Calculated properties

Formula  Symmetry  System  Method  Theoretical E$_{gap}$ [eV]  experiment
monoclinic ordered WS$_{1.5}$Te$_{0.5}$  Cm  two-dimensional (2D) nanosheet, number of layers: 1  HSE06+D3(BJ)  2.1  -
Ir3Co  -  (100) film, about 8 Å thick, with Ni for the outermost Co  GGA-PBEsol  0.0  -
orthorhombic lithium ozonide (LiO$_{3}$)  Imm2  (010) facet, slab thickness = 9.9 Å  GGA-PBEsol  0.0  -
monoclinic magnesium molybdate (MgMoO$_{4}$)  C2/c  two-dimensional (2D) nanosheet, number of layers: 1  HISS  5.6  bulk MgMoO4 (C2/m): band gap = 4.97 eV (single crystal, optical absorption edge)
monoclinic Ba$_{4}$CuAu$_{2}$Zn  Cm  -  HSE  0.0  -
orthorhombic HfCo$_{6}$Ga$_{5}$  Cmmm  (010) facet, slab thickness = 6.1 Å  PBEsol+DMFT  0.0  -
orthorhombic Ag$_{4}$Cu  Cmcm  (001) facet, slab thickness = 6.0 Å  HSE  0.0  -
MoPt$_{2}$Si$_{2}$Ge  -  (010)-cut slab, thickness ≈ 9 Å, indices referred to the ordered cell, V substituted for the outermost Si  HSE  0.0  -
YPdAl  Pnma  (001) surface, 11.5 Å film  r²SCAN  0.0  -
Fe2PtNi  I-4m2  (100) surface, 3.7 Å film  HSE  0.0  -
Cs2BaI4  C2/m  (100) surface, 13.4 Å film  HSE  4.7  -
hexagonal CaAg$_{2}$In  P6$_{3}$/mmc  (10$\bar{1}$0) facet, slab thickness = 4.1 Å  HSE  0.0  -